A random alloy of GaTe0.886S0.114 (P63/mmc) was studied in HSE06, where its bandgap calculated with spin–orbit coupling (SOC) equals 1.00 eV, its calculated smallest direct gap equals 1.47 eV and its calculated band gap bowing parameter equals -0.26 eV.
Within r²SCAN with HSE06 band edges, a vacant S site in PRuS (#14) is found to have a zero-phonon transition energy for hole capture by the q = 0 defect of 0.69 eV, a d_FC (hole capture, initial charge state 0) of 0.13 eV, an average vibrational quantum for hole capture by a center of charge 0 of 37 meV, a lower-bound Huang-Rhys factor for capture of a hole by the defect with charge 0 of 3.6, a classical energy barrier for hole capture by multiphonon emission at charge 0 of 0.59 eV and a peak photon energy emitted if hole capture by the 0 charge state is radiative of 0.56 eV.
Within r2SCAN, a disordered solid solution of V3Ge0.75As0.25 (#223) is found to have a volume per atom of 13 Å^3/atom.
BaGe2P2 (P42mc) was studied in r2SCAN, where its volume per atom equals 25 Å^3/atom. In the lab, it shows a volume of 24.66 Å³/atom (diffraction).